Simulation summary

ScPt2Ga4 intermetallic (space group R-3m) by HSE06 hybrid DFT => atomic volume 16.6 A^3/atom
rubidium copper carbide (RbCuC2) (space group P42/mmc) by HSE06 hybrid DFT => atomic volume 25.9 A^3/atom [lab value: volume = 25.13 Å³/atom (diffraction)]
In2B2N2SbAs (space group Cm) by vdW-DF-cx => atomic volume 16.4 A^3/atom
Sr5MgN2Sb2 (space group I4/mmm) by r2SCAN meta-GGA => atomic volume 26.0 A^3/atom
indium gallium phosphide (InGa2P3) (space group I-4m2), (001) biaxial strain, ε = +1.2% by PET-OMat-S (machine-learned potential) => atomic volume 22.9 A^3/atom
ZrTaSi (space group I4/mmm) by PET-MAD-S 1.6 (machine-learned potential) => atomic volume 18.2 A^3/atom
Au2AgZn intermetallic (space group P4/mmm), under 9 GPa pressure by DFT (PBEsol) => atomic volume 15.2 A^3/atom
TaPt8 intermetallic (space group I4/mmm) by HSE12 => atomic volume 15.2 A^3/atom
Mg2Te3O (space group P21) by DFT (PBEsol) => atomic volume 25.9 A^3/atom
ZnAlBTe4 (space group I-4) by DFT-LDA => atomic volume 27.0 A^3/atom
LaTeSe2O (space group P4/nmm) by r2SCAN meta-GGA => atomic volume 24.0 A^3/atom
Rh5Pd intermetallic (space group P4/mmm) by rSCAN => atomic volume 13.9 A^3/atom
Ge13C (space group I-4m2), (001) biaxial strain, ε = +2% by r2SCAN meta-GGA => atomic volume 21.6 A^3/atom
barium platinum tin silicide (BaPtSn2Si) (space group I4mm) by PET-OMat-S (machine-learned potential) => atomic volume 24.9 A^3/atom
potassium beryllium antimonide (KBeSb) (space group P63/mmc) by rVV10 => atomic volume 27.6 A^3/atom
Mg3ZrPd4 intermetallic (space group P4/mmm) by PET-OMat-S (machine-learned potential) => atomic volume 16.8 A^3/atom
barium lead fluoride (Ba2PbF6) (space group Immm), (010) biaxial strain, ε = +0.8% by DFT (PBEsol) => atomic volume 18.7 A^3/atom
hafnium titanium oxide (HfTi2O) (space group Cmmm) by DFT-LDA => atomic volume 13.7 A^3/atom
cubic perovskite SrFeO3 (space group Pm-3m), +3% biaxial strain in the (110) plane by HSE06 hybrid DFT => atomic volume 11.8 A^3/atom
potassium cadmium bromide (K2CdBr4) (space group C2/m) by vdW-DF2 => atomic volume 33.8 A^3/atom
barium zinc oxide (BaZn2O3) (space group Immm) by r2SCAN+D3(BJ)-ATM => atomic volume 13.2 A^3/atom
Cd3Sn2Se2Te3 (space group R3m) by MACE-MPA-0 (machine-learned potential) => atomic volume 28.3 A^3/atom
NiSn intermetallic (space group P63/mmc) by r2SCAN meta-GGA => atomic volume 17.0 A^3/atom [lab value: volume = 18.18 Å³/atom (diffraction)]
InGa intermetallic (space group P4/mmm) by DFT-LDA => atomic volume 20.8 A^3/atom
GeSi3 (space group P2/m) by PET-OMAD-S (machine-learned potential) => atomic volume 20.6 A^3/atom
Hg2SnSiAs4 (space group I-4) by PBEsol+D3(BJ) => atomic volume 25.6 A^3/atom
sodium copper sulfide (NaCuS) (space group F-43m) by rSCAN => atomic volume 17.5 A^3/atom
indium gallium nitride (InGaN2) (space group P-4m2), under 15 GPa pressure by PBEsol+D3(BJ) => atomic volume 12.4 A^3/atom
InGa2Al3As4Sb2 (space group Cm), uniaxial [100] strain of +1.5% by DFT (PBEsol) => atomic volume 25.7 A^3/atom
Nb2Re3 intermetallic (space group C2/m) by PET-OMat-S (machine-learned potential) => atomic volume 16.2 A^3/atom
La4S2TeSeH4 (space group C2/m) by DFT-LDA => atomic volume 18.6 A^3/atom
calcium cadmium aluminum oxide (CaCdAl8O14) (space group C2), uniaxial [010] strain of +1.5% by DFT (PBEsol) => atomic volume 12.4 A^3/atom